DFT results

AgAl3 (space group P4/mmm), Si substituting for Al (next to 4 Ag and 8 Al), under -1% of biaxial strain in the (001) plane, 16.7% Si; WC; density of states within about 0.4 eV of the Fermi level: 0.362 states/eV per atom
Zn4MgO5 (space group Imm2, no. 44); DFT-PBE; calculated widest gap near the Fermi level: 1.101 eV; calculated gap between filled and empty levels: 1.101 eV; vs experiment: Mg0.2Zn0.8O (wurtzite, P63mc): band gap 3.58 eV (film, 300 K, UV-Vis transmittance and reflectance)
Zr3PbO8 (space group Cmmm, no. 65); SevenNet-0+D3(BJ) (machine-learned potential); volume: 13.4 Å³/atom
VNbN2 (space group Cmc21), (110) surface, 7.9 Å film; DFT-PBEsol; density of states within about 0.2 eV of the Fermi level: 0.656 states/eV per atom
MnHgO3 (space group Pm-3m, no. 221); DFT-PBE; lattice constant a: 3.802 Å; density: 9.171 g/cm³; mean distance to the nearest neighbour: 2.058 Å; mean distance from Mn to its 6 nearest neighbours: 1.901 Å
(010) InSc3YN5 surface (space group Imm2, no. 44), slab thickness = 9.2 Å; DFT-PBE; calculated smallest direct gap: 0.819 eV
GeHfSiO6 (space group P1); DFT-PBEsol; mean electron mass: 0.58 m_e
PtNiSi2 (space group Pmc21); DFT-PBE; energy of formation: -0.59 eV/atom
NiCoFe2 (space group Pmm2, no. 25); DFT-PBEsol; lattice constant a: 3.468 Å; lattice constant b: 4.971 Å; lattice constant c: 7.502 Å
MoWGeSi3 (space group P4mm, no. 99); DFT-PBEsol; lattice constant a: 3.225 Å; lattice constant c: 7.917 Å
Zn4Li4As3P (space group P-43m, no. 215); DFT (LDA); energy of formation: -0.52 eV/atom
rock-salt HfC (space group Fm-3m, no. 225), neutral Hf monovacancy (VHf), supercell of 32 atoms, under carbon-rich conditions; DFT-r2SCAN (remark: doubtful: it includes the strain energy of another functional's geometry); defect formation energy: 7.22 eV